Task: estimate the HISS result for KAuSe$_{2}$ (space group P4/mbm) (-1% biaxial strain in the (100) plane).
Answer: volume 27.9 Å³ per atom
When unstrained KAuSe2 (P4/mbm) is measured, the volume is 27.16 Å³/atom (diffraction).